Simulation summary

Compound & Symmetry & System & Functional & Remark & Result & measured \\
\hline
W$_2$MoSi$_6$ & C222 & - & HSE06+D3(BJ)-ATM & - & calculated E$_g$^dir 1.003 eV & - \\
ordered InSe$_{0.75}$S$_{0.25}$ & P3m1 & neutral In-site vacancy (VIn) (site 1 of 4), 32-atom simulation cell, with respect to the elemental phases & PBE+D3 & doubtful: it includes the strain energy of another functional's geometry & defect formation enthalpy ΔH$_f$ 2.79 eV & - \\
Ba$_2$LaNbO$_6$ & C2/m & - & PET-MAD-S 1.6+D3(BJ) (machine-learned potential) & - & atomic volume 16.0 Å^3/atom & volume = 16.10 Å³/atom (diffraction) \\
TaSSe & P2$_1$/m & ultrathin sheet, 1 monolayer & PBE+D3(BJ) & - & nearest-neighbor distance averaged over all atoms 2.501 Å; thickness excluding van der Waals radii 3.376 Å; unit-cell parameter a 3.405 Å; unit cell dimension b 5.882 Å & - \\
KNO$_3$-III & - & - & r²SCAN & - & unit-cell parameter a 5.455 Å; unit-cell parameter c 8.686 Å & a = 5.487, c = 9.156 Å (diffraction) \\
MoCoNiSi$_6$ & I4mm & (100) facet, 5.5 Å thin film & GGA-PBE & doubtful: the cell's symmetry or starting geometry may have kept it from a lower structure & vacuum work function 4.64 eV & - \\
CoCuInSb & Pmn2$_1$ & As substitutional on Sb (AsSb), doped with 25% arsenic & GGA-PBE & - & N(E) within ~0.4 eV of E$_F$ 0.624 states/eV per atom & - \\
ordered CdS$_{0.2}$Te$_{0.8}$ & Cm & As substitutional on Te (AsTe) (site 2 of 4), 1 out of 12 & GGA-PBEsol & - & calculated highest occupied to lowest unoccupied eigenvalue gap 0.000 eV & - \\
ScIn2N3 & Cmc21 & (100) surface, 5.3 Å film & r²SCAN & - & nearest-neighbor distance averaged over all atoms 2.077 Å; extent of the slab's atomic coordinates along the surface normal 3.459 Å; minimum interatomic distance 2.067 Å & - \\
MnCuCdAl & P4mm & (110) facet, 4.0 Å thin film & DFT-LDA & - & N(E) within ~0.2 eV of E$_F$ 0.793 states/eV per atom; DOS spin polarization near E$_F$ -27.87 %; maximum site-projected spin moment 3.723 Bohr magnetons & - \\
Hf$_2$ZrS$_3$Se$_3$ & Cm & ultrathin sheet, layer count 2 & r²SCAN & doubtful & electron affinity 5.13 eV & - \\
Al$_6$P$_2$As$_3$Sb & Cm & (010) facet, 12.1 Å thin film & HSE06@PBE & - & calculated band gap E$_g$ 2.06 eV & - \\